[HSE06] anti-Ruddlesden-Popper Sr4Sb2O: theoretical band-gap energy = 1.54 eV
[HSE06] cubic CsClO4 (space group F-43m): theoretical band-gap energy = 7.39 eV
[r2SCAN] orthorhombic Sr2BN2Cl (space group Pnma): theoretical band-gap energy = 3.22 eV
[HSE06] cubic Rb2Pb2S3 (space group I213): theoretical band-gap energy = 2.12 eV
[HSE06] K2Sr3Br8 (space group C2/m): theoretical band-gap energy = 5.73 eV
[HSE06] orthorhombic AgZnInTe3 (space group C222): theoretical band-gap energy = 0.98 eV
[r2SCAN+rVV10] HfCd (space group P4/nmm): theoretical band-gap energy = 0.00 eV
[HSE06] hexagonal CsMgBr3 (space group P63/mmc): theoretical band-gap energy = 5.47 eV
[DD-r2SCANH with spin-orbit coupling] orthorhombic As2S5 (space group Fdd2): theoretical band-gap energy = 3.47 eV; vs experiment: As2S5 (amorphous): optical gap = 2.2 eV (optical absorption edge)
[HSE06] Si2BP (space group Pmm2): theoretical band-gap energy = 0.33 eV
[GW (G0W0 from r2SCAN)] rhombohedral InGeSe (space group R-3m), start: r²SCAN: theoretical band-gap energy = 0.88 eV
[r2SCAN] triclinic NiSnSb2 (space group P-1): theoretical band-gap energy = 0.00 eV
[HSE06] monoclinic C2Cl4F2 (space group C2/m): theoretical band-gap energy = 6.40 eV
[r2SCAN] monoclinic Sc3NiSi3 (space group C2/m): theoretical band-gap energy = 0.00 eV
[DD-RSH-CAM with spin-orbit coupling] GaAl3N4 (space group Pm): theoretical band-gap energy = 5.69 eV; vs experiment: Al0.75Ga0.25N (alloy, wurtzite, P63mc): band gap = 5.25 eV (film, 300 K, deep-UV photoluminescence)
[r2SCAN] monoclinic Co2GeSi (space group P21): theoretical band-gap energy = 0.00 eV
[HSE06] cubic TiCoBi (space group F-43m): theoretical band-gap energy = 1.15 eV
[r2SCAN] monoclinic LiCaFeN2 (space group C2/m): theoretical band-gap energy = 0.83 eV
[HSE06+D3] tetragonal Cu2BeGeTe4 (space group I-42m): theoretical band-gap energy = 0.24 eV
[r2SCAN] orthorhombic Mn3Cu (space group Cmcm): theoretical band-gap energy = 0.00 eV
[HSE06+D3] orthorhombic Ho2S3 (space group Pnma) (remark: 4f levels left out): theoretical band-gap energy = 1.17 eV; vs experiment: Ho2S3 (monoclinic, P21/m): band gap = 2.58 eV
[HSE06] Na2ZrTeO6 (space group R-3): theoretical band-gap energy = 4.73 eV
[r2SCAN] HfTe (space group P-6m2): theoretical band-gap energy = 0.00 eV
[HSE06] H5As3O10 (space group P-1): theoretical band-gap energy = 5.54 eV
[HSE06+D3] rhombohedral Cd4ZnSe5 (space group R3m): theoretical band-gap energy = 1.63 eV
[r2SCAN] trigonal Sr6N3HBr2 (space group P-3m1): theoretical band-gap energy = 2.28 eV
[HSE06] monoclinic Ni(NH3)2C2O4 (space group C2/m): theoretical band-gap energy = 4.13 eV
[r2SCAN] trigonal V8Ga4CN3 (space group P-3m1): theoretical band-gap energy = 0.00 eV
[r2SCAN+rVV10] monoclinic Cu2MgSiSe2S2 (space group C2): theoretical band-gap energy = 1.70 eV
[HSE06] orthorhombic LiCoCrO4 (space group Imma): theoretical band-gap energy = 2.05 eV
[r2SCAN] strontianite (SrCO3): theoretical band-gap energy = 5.14 eV
[r2SCAN] orthorhombic CuAsTe (space group Pbcn): theoretical band-gap energy = 0.00 eV